Crystal  Space group  System  Theory  Result  expt.
CsNbN2  I-42d  -  DD-r2SCANH with spin-orbit coupling  E_g^dir − E_g (DD-r2SCANH) 0.08 eV  -
GaCu₂Ba  R3̄m  -  r²SCAN  total magnetic moment per atom 0.00 μB per atom  -
InO  I4/mmm  -  r²SCAN  theoretical density 5.97 g/cm³; E_compound − E_competing phases -5 meV/atom; crystal binding energy relative to isolated atoms 4.17 eV atom⁻¹  -
Pt₂LaB  P6₂22  -  r²SCAN  ρ(300 K) for 8 nm × 8 nm wire from r2SCAN 57.4 micro-ohm cm  -
KICl₂  Pnnm  -  a fit to the RPA's screening (on r2SCAN's bands)  range-separation parameter 1.17 Å⁻¹  -
ScInS2Cl2  Pmmn  -  r²SCAN  electron effective mass m* 2.24 m0  -
ZrTiO4  Pca21  -  r²SCAN  calculated bandgap energy 3.43 eV  ZrTiO4 (alloy, Pbcn): band gap 3.65 eV (diffuse reflectance at room temperature)
WPb₃O₆  R3  -  r²SCAN  ΔH_f -1.69 eV atom⁻¹  -
SbBr₃  P6₃/mcm  -  r2SCAN+rVV10  cell volume per atom 34.6 Å^3/atom  SbBr3 (P212121): volume 34.39 Å³/atom (diffraction)
Pd₂K₅As₂  Cmcm  -  r²SCAN  ΔH_f -0.43 eV atom⁻¹  -
Ti₂CF₂ MXene  -  -  r2SCAN+rVV10  fraction of incident solar radiation absorbed by a flat surface 46 %; −ε_1/ε_2 at 633 nm 0.00; reflectance R at λ = 633 nm 48 %; difference in %R between polarizations (λ = 633 nm) 5 points  -
Ba₂NCl  R3̄m  temperature: 300  self-consistent phonons (a learned potential corrected by PBEsol, on DFT's structure as the potential relaxed it when warm)  static frequency of the softest superlattice mode at 300 K from SCPH using an interatomic potential corrected to PBEsol 27 1/cm; static frequency of the softest cell-doubling phonon at 300 K (SCPH, PBEsol-corrected potential) 27 1/cm; static SCPH frequency of the lowest Γ-point optical mode at 300 K with a PBEsol-corrected potential 60 1/cm; anharmonicity measure σ^A at 300 K (SCPH, structure relaxed with a PBEsol-corrected MLIP) 0.40; atomic volume at 300 K from SCPH with a PBEsol-corrected machine-learning potential 27.14 Å^3/atom; lattice vibrational contribution to the free energy at 300 K within SCPH on a PBEsol-corrected potential -44.1 meV/atom  -
Ga₂InLuO₆  Cm  -  r²SCAN  electron effective mass m* 0.30 m0  -
Al₂BaTe₄  I422  temperature: 300, carriers: electrons, doping: 19  phonons at Γ and the response to a field (r2SCAN+rVV10)  static dielectric constant used in AMSET 9.8; effective polar-mode energy E_po 18 meV  -
CaY2SbPo2  P-3m1  -  r2SCAN+rVV10  theoretical density 6.64 g/cm³; E_compound − E_competing phases -1 meV/atom; crystal binding energy relative to isolated atoms 4.55 eV atom⁻¹; total density of states (TDOS) at E_F 0.27 per eV per atom  -
Ba3SrPd2  P-3m1  -  PBEsol  total magnetic moment per atom 0.00 μB per atom  -
SnGa₂SiS₆  P1  -  r2SCAN+rVV10  cell volume per atom 23.1 Å^3/atom  -
CsRb3Ta4O12  R3m  -  r²SCAN  theoretical density 7.98 g/cm³; E_compound − E_competing phases 74 meV/atom; crystal binding energy relative to isolated atoms 6.22 eV atom⁻¹  -
Cd2WS4Cl2  C222  -  an independent-particle absorption spectrum (r2SCAN+rVV10, shifted to HSE06's gap)  Δn at 589 nm 0.190; refractive index n (λ = 589 nm) 2.53; calculated optical absorption edge minus bandgap 0.56 eV  -
YIrBi  F-43m  -  PBEsol  electron-phonon-coupling-weighted log-average phonon energy 10.9 meV; λ_L (clean limit) 59 nm; intrinsic coherence length ξ_0 385 nm; product λ⟨ω²⟩ of EPC constant and mean square phonon frequency 79 meV²  -
PtSr₂  R3̄m  -  r²SCAN  total magnetic moment per atom 0.00 μB per atom  -
Zr₂UC₃  Immm  -  a calculation of the electrons' pair interaction (RPA screening on LDA's bands, with Morel-Anderson retardation)  Morel–Anderson pseudopotential for 25 meV phonons 0.11  -
Zr₂O₂TeS  P4mm  -  r²SCAN  ΔH_f -2.52 eV atom⁻¹  -
Al₂CoZr₆  P6̄2m  -  r2SCAN, from the Fermi surface  average plasma frequency 3.54 eV  -